Simulation summary

TaCo [Pm-3m], -2% biaxial strain in the (001) plane by DFT (LDA) (remark: not the ground state; doubtful) → volume 13.5 Å3/atom
SrMgAg5 [I-4m2] by DFT (r2SCAN) → volume 20.7 Å3/atom
hexagonal InBi [P-6m2, no. 187] by r2SCAN+D3(BJ) (remark: doubtful: it relaxed to a cell whose proportions differ from the given one's by over 8%) → volume 28.7 Å3/atom [experimental value: InBi (P4/nmm): volume 29.88 Å³/atom (diffraction)]
MgNi2O4 [Fd-3m] by SevenNet-0 (machine-learned potential) → volume 10.3 Å3/atom
trigonal Au₄Ga₄Se₇Te [P3m1, no. 156] by rev-vdW-DF2 → volume 26.0 Å3/atom
trigonal Sr₃Ag₂Zn₂P₄ [P-3m1, no. 164] by optPBE-vdW → volume 22.9 Å3/atom
monoclinic Co₃PdNi₄ [Cm, no. 8] by EAM (force field) → volume 11.6 Å3/atom
orthorhombic Mo₃RuIrPt [Amm2, no. 38], under 4 GPa by PET-OMAD-S (machine-learned potential) → volume 14.4 Å3/atom
hexagonal Hf₅Ga₃ [P6₃/mcm, no. 193], +1.6% biaxial strain parallel to (0001) by DFT (r2SCAN) → volume 19.8 Å3/atom [experimental value: unstrained Hf5Ga3 (P63/mcm): volume 19.48 Å³/atom (diffraction)]
rhombohedral Y₃Co₇Ir₂ [R-3m, no. 166] by hybrid DFT (HSE06) (remark: doubtful) → volume 16.4 Å3/atom
rhombohedral Ga₃AlBAs₅ [R3m, no. 160] by PET-OMAD-S (machine-learned potential) → volume 20.9 Å3/atom
KIn6 [Pm-3m] by DFT (LDA) → volume 43.7 Å3/atom
monoclinic LaAlSiO₅ [C2/c, no. 15] by LAK → volume 11.7 Å3/atom
rhombohedral Hg₄SnSe₂Te₃ [R3m, no. 160] by PET-OMAD-S (machine-learned potential) → volume 25.9 Å3/atom
hexagonal V₄HfSiN₂ [P-6m2, no. 187] by DFT (LDA) → volume 11.7 Å3/atom
tetragonal Na₂AlH₅ [P4/mmm, no. 123], +2.4% biaxial strain parallel to (110) by DFT-PBEsol → volume 12.3 Å3/atom
MgNi2Ga [P42/mmc] by DFT-PBEsol → volume 12.6 Å3/atom
Nb4Ni3Rh [Pmmm] by r2SCAN+rVV10 → volume 14.3 Å3/atom
monoclinic AuPt₅ [C2/m, no. 12], under 16 GPa by DFT-PBEsol → volume 14.6 Å3/atom
tetragonal rutile VO₂, [110] axis strained uniaxially by -3% by MACE-MPA-0 (machine-learned potential) → volume 10.2 Å3/atom [experimental value: unstrained VO2 (P42/mnm): volume 9.77 Å³/atom (diffraction)]
Y5AgSe8 [I-4] by DFT-PBEsol → volume 22.5 Å3/atom
triclinic WSn₂S₄Se₂ [P-1, no. 2], P-1 configuration by r2SCAN+rVV10 → volume 23.2 Å3/atom
CaSnO3 [R-3], -1.5% biaxial strain in the (0001) plane by CHGNet 0.3.0 (machine-learned potential) → volume 13.6 Å3/atom [experimental value: unstrained CaSnO3 (R-3): volume 13.29 Å³/atom (diffraction)]
Pb2Cd2SnS5 [I4mm], -0.5% biaxial strain in the (110) plane by GAM → volume 26.2 Å3/atom